Simulation summary

| compound | space group | case | functional | formation energy from the elements [eV atom⁻¹] | expt. |
|---|---|---|---|---|---|
| Cl1 O35 Pb12 Tc1 Ti11 | P4mm | - | r2SCAN | -2.41 | - |
| Au1 La1 Pt4 | F-43m | - | r2SCAN | -0.78 | - |
| N32 Si21 Ti3 | P-6 | - | HSE06 | -1.18 | - |
| Pt3CuBe4 | Im-3m | - | MS2 | -0.61 | - |
| silver phosphate | P-43m | - | r2SCAN | -1.19 | Ag3PO4 (P-43n): formation enthalpy -988.31 kJ/mol |
| C5 Hf1 Sc1 W3 | Pmn21 | - | r2SCAN | -0.47 | - |
| Co1 Ga2 Ni1 | Fm-3m | - | r2SCAN | -0.28 | - |
| B6 Ba10 I1 K2 O18 Sb1 | I4/mcm | - | r2SCAN | -2.77 | - |
| B2 Co2 La1 | I4/mmm | - | r²SCAN+rVV10 | -0.44 | - |
| Ca2 La1 Mo1 N1 O5 | Cmc21 | - | r2SCAN | -2.79 | - |
| Mo2 S4 V1 | C2/m | - | r2SCAN | -0.98 | - |
| lutetium oxyselenide | P63/mmc | - | r²SCAN+rVV10 | -3.41 | - |
| titanyl nitrate | Fdd2 | - | HSE06 | -0.99 | - |
| gallium antimonate | I41md | - | r²SCAN+rVV10 | -1.87 | - |
| Hf3 Si2 | P4/mbm | - | r2SCAN | -0.84 | - |
| Li1 Mo1 N2 | P63/mmc | - | r2SCAN | -0.65 | Li1 Mo1 N2 (R3): formation enthalpy -1 eV/atom (high-temperature calorimetry) |
| Ga2 Mo3 N1 | P4132 | - | r2SCAN | -0.18 | - |
| N2 O3 Y4 | Cmcm | - | r2SCAN | -2.94 | - |
| Ag2 Al4 Bi1 Cu1 O12 | Pmmm | - | r2SCAN | -1.91 | - |
| As4 Ba2 Cs1 K3 Li4 Ni2 S4 | Pmmn | - | r²SCANh | -1.20 | - |
| Ca1 Mg1 Pd1 | P-62m | spin-paired calculation | r2SCAN | -0.59 | - |
| K1 La1 O4 | C2/m | - | r²SCAN+rVV10 | -2.05 | - |
| Ba7 O24 Zr8 | Pm-3m | - | r2SCAN | -3.46 | - |
| LiZn6AlO8 | Pmn21 | - | r²SCAN+rVV10 | -1.99 | - |
| Mo2 Nb1 Si6 | C222 | - | r2SCAN | -0.46 | - |
| Pt3 Rh4 S2 Se11 | P3 | - | r²SCAN+rVV10 | -0.44 | - |
| Ca1 Mg7 O32 S7 W1 | P1 | - | r²SCAN0 | -2.23 | - |
| lead dioxide | I4/m | - | HSE06 | -0.69 | PbO2 (β, P42/mnm): formation enthalpy -66.12 kcal/mol (298 K) |
| Sr5Al5Ge | P-6m2 | - | r²SCAN+rVV10 | -0.37 | - |
| Na1 O12 Ta1 W3 | R-3c | - | HSE06 | -2.29 | - |
| Nb2 Ta5 Te1 | P21/c | - | r2SCAN | -0.07 | - |
| C27 Sr1 Ta26 | P-3m1 | - | r2SCAN | -0.61 | - |